First-principles data

According to PET-MAD-S 1.6 (machine-learned potential), rock-salt calcium sulfide has a lattice thermal conductivity (κxx + κyy + κzz)/3 at room temperature of 24.34 W m-1 K-1 and an average lattice thermal conductivity of the isotopically pure crystal at room temperature of 26.14 W m-1 K-1.

According to r²SCAN, magnesium cyanamide in R-3m, #166 (under biaxial strain of +2.4% in the (0001) plane) has a directional harmonic mean hole mass ⟨1/mh*⟩⁻¹ of 1.212 mₑ, a total energy per atom referenced to zero strain of 6.433 meV/atom and a mean in-plane normal stress in the tension-positive convention of 4.123 GPa.

Measurements on CaF2 (Fm-3m) at ambient pressure find a smallest direct gap of 12.1 eV (far-UV reflectance). According to GW (G0W0 from PBE), cubic calcium fluoride (at 8 GPa) has a theoretical min. direct gap of 11.49 eV.

As measured, GaN (P63mc) has a C33 of 398 GPa (wurtzite), a C44 of 105 GPa (wurtzite), a Poisson's ratio of 0.255 (isotropic average of measured elastic constants), a microindentation hardness of 10.2 GPa (wurtzite), a longitudinal speed of sound of 7.799 km/s (single crystal, average of measured single-crystal elastic constants) and a transverse speed of sound of 4.44 km/s (from the single-crystal elastic constants). At the PBEsol level, wurtzite gallium nitride shows an elastic stiffness coefficient c33 of 383.9 GPa, an elastic stiffness coefficient c44 of 91.16 GPa, a ν (Hill average) of 0.263, an empirically predicted hardness HV of 16.14 GPa, a longitudinal acoustic velocity (polycrystalline average) of 7.377 km s⁻¹ and a polycrystalline shear wave velocity of 4.182 km s⁻¹.

At the PBEsol level, Mg2Cd in Cmcm shows a mean interatomic distance between magnesium and its 12 nearest neighbouring atoms of 3.095 Å.

Experiment gives AgBr (Fm-3m) a shear modulus of 8.78 GPa (rock salt, single crystal, 300 K, Hill average of measured single-crystal constants, ultrasonic pulse), a Young's modulus of 25.3 GPa, a C11 of 56.3 GPa (cubic, single crystal, 298 K), a C12 of 33 GPa (rock-salt, single crystal, 300 K), a C44 of 7.28 GPa (rock salt, single crystal) and a Poisson's ratio of 0.398 (rock salt, 298 K, Hill average of single-crystal constants, ultrasonic pulse). According to GFN1-xTB (tight binding), rock-salt silver bromide has a G_Hill of 10.84 GPa, a Hill-averaged Young's modulus of 30.51 GPa, an elastic stiffness coefficient c11 of 85.37 GPa, an elastic stiffness coefficient c12 of 39.50 GPa, an elastic stiffness coefficient c44 of 6.22 GPa and a ν (Hill average) of 0.407.

According to PBE, AlIn in P4/mmm (remark: doubtful: it includes the strain energy of another functional's geometry) has an enthalpy of mixing ΔH_mix with respect to pure Fm-3m aluminum and Fm-3m indium of 176.8 meV/atom.

In experiments on TaV2 (Fd-3m), a = 7.16 Å (MgCu2 type, neutron diffraction). At the PBEsol level, C15 TaV2 in Fd-3m, #227 shows an a of 7.047 Å, a D_calc of 10.74 g/cm³ and a mean nearest-neighbour (NN) spacing of 2.635 Å.

According to LDA, GaAl2N3 in I4/mmm, #139 (under biaxial strain of -1.5% in the (100) plane) has a directional harmonic mean hole mass ⟨1/mh*⟩⁻¹ of 0.702 mₑ, a total energy per atom referenced to zero strain of 8.068 meV/atom and a mean in-plane normal stress in the tension-positive convention of -10.41 GPa.

At the WC level, PtCu in Pmmn, #59 (remark: doubtful: it includes the strain energy of another functional's geometry) shows a formation energy of -0.09 eV per atom.

Experiment gives MgAl2O4 (Fd-3m) at ambient pressure a volume of 9.87 Å³/atom (diffraction). According to PBEsol, normal spinel magnesium aluminate (at 3 GPa) has an atomic volume of 9.4 Å³ per atom.

Measurements on CsCl (Pm-3m) find a band gap of 8.3 eV. At the PW91 level, CsCl in P63/mmc shows a theoretical E_gap of 4.57 eV.